Computed values

| compound | space group | system | method | result | lab value |
|---|---|---|---|---|---|
| TlIrS$_2$ | R$\bar{3}$m | - | DFT-r2SCAN | crystal density 9.293 g/cm³; average nearest-neighbour interatomic distance 2.603 Å; lattice constant a 3.681 Å; unit-cell edge length c 21.04 Å; ⟨d$_{NN}$⟩ (Tl site, 6-fold coordination) 3.186 Å | - |
| SnHf$_2$SiO$_8$ | Immm | - | DFT-r2SCAN | crystal density 7.850 g/cm³; average nearest-neighbour interatomic distance 1.904 Å; lattice constant a 6.158 Å; unit cell dimension b 6.587 Å; unit-cell edge length c 6.589 Å; ⟨d$_{NN}$⟩ (Hf site, 6-fold coordination) 2.064 Å | - |
| Ta2V3N5 | P-6m2 | - | DFT-r2SCAN | crystal density 10.23 g/cm³; average nearest-neighbour interatomic distance 2.111 Å; lattice constant a 2.831 Å; unit-cell edge length c 13.67 Å; ⟨d$_{NN}$⟩ (V site, 6-fold coordination) 2.091 Å | - |
| Ga$_3$Al$_2$Sb$_5$ | Imm2 | - | DFT-r2SCAN | crystal density 4.976 g/cm³; average nearest-neighbour interatomic distance 2.659 Å; lattice constant a 4.354 Å; unit cell dimension b 21.75 Å; unit-cell edge length c 6.145 Å; ⟨d$_{NN}$⟩ (Sb site, 4-fold coordination) 2.664 Å | - |
| LaRh$_2$Zn$_4$ | I4/mmm | - | DFT-r2SCAN | crystal density 8.817 g/cm³; average nearest-neighbour interatomic distance 2.589 Å; lattice constant a 6.493 Å; unit-cell edge length c 5.416 Å; ⟨d$_{NN}$⟩ (Zn site, 9-fold coordination) 2.724 Å | - |
| ZrTiZn | I4mm | - | DFT-r2SCAN | crystal density 6.203 g/cm³; average nearest-neighbour interatomic distance 2.803 Å; lattice constant a 3.167 Å; unit-cell edge length c 10.91 Å; ⟨d$_{NN}$⟩ (Zn site, 12-fold coordination) 2.948 Å | - |
| FrCsPtH2 | Cmcm | - | DFT-r2SCAN | crystal density 6.774 g/cm³; average nearest-neighbour interatomic distance 2.269 Å; lattice constant a 6.355 Å; unit cell dimension b 13.44 Å; unit-cell edge length c 6.349 Å; average distance from Fr to its 5 nearest neighbors 3.197 Å | - |
| VPtTe$_4$ | P$\bar{3}$m1 | - | r2SCAN+rVV10 | crystal density 8.148 g/cm³; average nearest-neighbour interatomic distance 2.714 Å; lattice constant a 3.955 Å; unit-cell edge length c 11.38 Å; ⟨d$_{NN}$⟩ (V site, 6-fold coordination) 2.750 Å | - |
| CsGaSe$_2$ | C2/c | - | DFT-r2SCAN | crystal density 4.277 g/cm³; average nearest-neighbour interatomic distance 2.768 Å; lattice constant a 7.759 Å; unit cell dimension b 12.70 Å; unit-cell edge length c 6.196 Å; conventional unit-cell parameter β 113.5 ° | a = 7.65 Å (293 K, powder X-ray diffraction, on the paper's own axes) |
| Ag$_2$AuIn | P4/mmm | - | DFT-r2SCAN | crystal density 11.92 g/cm³; average nearest-neighbour interatomic distance 2.909 Å; lattice constant a 4.115 Å; unit-cell edge length c 4.340 Å; ⟨d$_{NN}$⟩ (Ag site, 12-fold coordination) 2.963 Å | - |
| YSc$_5$WO$_{12}$ | P1 | - | DFT-HSE06 | crystal density 5.165 g/cm³; average nearest-neighbour interatomic distance 2.001 Å; lattice constant a 6.049 Å; unit cell dimension b 6.149 Å; unit-cell edge length c 6.217 Å; average distance from Sc to its 6 nearest neighbors 2.134 Å | - |
| CuAu$_3$F$_8$ | C2/m | - | r2SCAN+D3(BJ) | crystal density 7.847 g/cm³; average nearest-neighbour interatomic distance 2.008 Å; lattice constant a 11.71 Å; unit cell dimension b 5.685 Å; unit-cell edge length c 5.945 Å; conventional unit-cell parameter β 120.4 ° | - |
| Heusler ZrRu$_2$Sn | - | +1% biaxial strain in the (001) plane | DFT-r2SCAN | crystal density 10.14 g/cm³; average nearest-neighbour interatomic distance 2.798 Å; shortest center-to-vertex distance in the Zr coordination polyhedron 2.798 Å; maximum distance from Zr to its first-shell neighbors 2.798 Å; ε$_⊥$ (normal to the (001) plane) -0.694 % | - |
| Zr$_2$RuSi$_2$ | Immm | - | DFT-r2SCAN | crystal density 6.747 g/cm³; average nearest-neighbour interatomic distance 2.562 Å; lattice constant a 3.834 Å; unit cell dimension b 5.283 Å; unit-cell edge length c 8.255 Å; ⟨d$_{NN}$⟩ (Ru site, 4-fold coordination) 2.394 Å | - |
| nickel disilicide | I4/mcm | - | DFT-r2SCAN | crystal density 5.223 g/cm³; average nearest-neighbour interatomic distance 2.404 Å; lattice constant a 5.495 Å; unit-cell edge length c 4.838 Å; ⟨d$_{NN}$⟩ (Si site, 15-fold coordination) 2.752 Å | NiSi2 (C1 (CaF2 type), Fm-3m): density 4.84 g/cm³ |
| ZrFeRhGa | F$\bar{4}$3m | -0.75% biaxial strain in the (001) plane | DFT-r2SCAN | crystal density 9.200 g/cm³; average nearest-neighbour interatomic distance 2.656 Å; shortest center-to-vertex distance in the Zr coordination polyhedron 2.656 Å; maximum distance from Zr to its first-shell neighbors 2.656 Å; ε$_⊥$ (normal to the (001) plane) 0.636 % | - |
| LiBa$_2$AgSb$_2$ | P$\bar{6}$m2 | - | DFT-r2SCAN | crystal density 5.492 g/cm³; average nearest-neighbour interatomic distance 3.095 Å; lattice constant a 4.884 Å; unit-cell edge length c 9.264 Å; ⟨d$_{NN}$⟩ (Sb site, 3-fold coordination) 2.820 Å | - |
| Al5NPAs3 | Cm | - | DFT-r2SCAN | crystal density 3.489 g/cm³; average nearest-neighbour interatomic distance 2.217 Å; lattice constant a 12.61 Å; unit cell dimension b 3.809 Å; unit-cell edge length c 9.314 Å; conventional unit-cell parameter β 120.6 ° | - |
| Nb2Al | Fmmm | - | DFT-r2SCAN | crystal density 6.802 g/cm³; average nearest-neighbour interatomic distance 2.808 Å; lattice constant a 3.542 Å; unit cell dimension b 4.358 Å; unit-cell edge length c 13.46 Å; ⟨d$_{NN}$⟩ (Nb site, 8-fold coordination) 2.846 Å | Nb2Al (P42/mnm): density 6.9 g/cm³ |
| MoMn$_2$O$_6$ | P$\bar{3}$1m | - | DFT-r2SCAN | crystal density 5.652 g/cm³; average nearest-neighbour interatomic distance 1.924 Å; lattice constant a 4.841 Å; unit-cell edge length c 4.369 Å; ⟨d$_{NN}$⟩ (Mo site, 6-fold coordination) 1.988 Å | - |
| Mg$_2$Hg$_4$Se$_5$S | Cm | - | DFT-HSE06 | crystal density 6.379 g/cm³; average nearest-neighbour interatomic distance 2.569 Å; lattice constant a 7.402 Å; unit cell dimension b 12.84 Å; unit-cell edge length c 7.402 Å; conventional unit-cell parameter β 109.0 ° | - |
| Mg$_4$Sc$_4$ZnNi | Cmmm | - | DFT-r2SCAN | crystal density 3.219 g/cm³; average nearest-neighbour interatomic distance 2.907 Å; lattice constant a 4.627 Å; unit cell dimension b 19.34 Å; unit-cell edge length c 4.625 Å; ⟨d$_{NN}$⟩ (Ni site, 8-fold coordination) 2.790 Å | - |
| FrAu$_3$S$_2$ | P$\bar{3}$m1 | - | DFT-r2SCAN | crystal density 7.870 g/cm³; average nearest-neighbour interatomic distance 2.584 Å; lattice constant a 6.389 Å; unit-cell edge length c 5.240 Å; ⟨d$_{NN}$⟩ (Au site, 2-fold coordination) 2.325 Å | - |
| Y$_3$ScO | Pm$\bar{3}$m | - | DFT-r2SCAN | crystal density 4.688 g/cm³; average nearest-neighbour interatomic distance 2.641 Å; lattice constant a 4.878 Å; ⟨d$_{NN}$⟩ (Sc site, 12-fold coordination) 3.449 Å | - |
| Na$_2$LaBiSe$_2$S$_2$ | P2/m | - | DFT-r2SCAN | crystal density 4.857 g/cm³; average nearest-neighbour interatomic distance 2.922 Å; lattice constant a 7.259 Å; unit cell dimension b 4.219 Å; unit-cell edge length c 7.277 Å; conventional unit-cell parameter β 109.1 ° | - |
| HfZrCTe | P$\bar{6}$m2 | - | DFT-r2SCAN | crystal density 9.493 g/cm³; average nearest-neighbour interatomic distance 2.496 Å; lattice constant a 3.541 Å; unit-cell edge length c 13.18 Å; ⟨d$_{NN}$⟩ (Te site, 6-fold coordination) 2.956 Å | - |
| HfTaNb2Ge2 | I4mm | - | DFT-r2SCAN | crystal density 10.82 g/cm³; average nearest-neighbour interatomic distance 2.702 Å; lattice constant a 3.817 Å; unit-cell edge length c 14.54 Å; ⟨d$_{NN}$⟩ (Ta site, 5-fold coordination) 2.747 Å | - |
| TaNbNi$_6$ | Cmmm | - | DFT-r2SCAN | crystal density 10.79 g/cm³; average nearest-neighbour interatomic distance 2.547 Å; lattice constant a 5.097 Å; unit cell dimension b 7.419 Å; unit-cell edge length c 5.096 Å; average distance from Ta to its 12 nearest neighbors 2.573 Å | - |
| HfSn2S4Se2 | Cm | - | r2SCAN+D3(BJ) | crystal density 5.375 g/cm³; average nearest-neighbour interatomic distance 2.571 Å; lattice constant a 19.33 Å; unit cell dimension b 3.698 Å; unit-cell edge length c 6.068 Å; conventional unit-cell parameter β 90.66 ° | - |
| ZrVS4 | P2/m | - | rVV10 | crystal density 3.672 g/cm³; average nearest-neighbour interatomic distance 2.452 Å; lattice constant a 5.728 Å; unit cell dimension b 3.506 Å; unit-cell edge length c 6.089 Å; conventional unit-cell parameter β 90.22 ° | - |
| SrPd | R$\bar{3}$m | - | DFT-r2SCAN | crystal density 4.721 g/cm³; average nearest-neighbour interatomic distance 2.904 Å; lattice constant a 4.491 Å; unit-cell edge length c 23.45 Å; ⟨d$_{NN}$⟩ (Pd site, 3-fold coordination) 2.593 Å | - |
| In$_3$CrNi$_2$O$_6$ | C2/m | - | DFT-r2SCAN | crystal density 6.859 g/cm³; average nearest-neighbour interatomic distance 2.029 Å; lattice constant a 5.171 Å; unit cell dimension b 8.900 Å; unit-cell edge length c 6.632 Å; conventional unit-cell parameter β 104.7 ° | - |